Calculated properties

According to PBE, rock-salt titanium carbide (001) in Fm$\bar{3}$m (film 13.0 angstroms in thickness) has a work function of 4.52 eV. In the lab, it shows a work function of 3.8 eV ((001) face, experiment quoted from Oshima et al.). According to PBE, trigonal Hf$_2$CN (10$\bar{1}$0) in P$\bar{3}$m1 (film 5.5 angstroms in thickness) has a work function of 3.39 eV.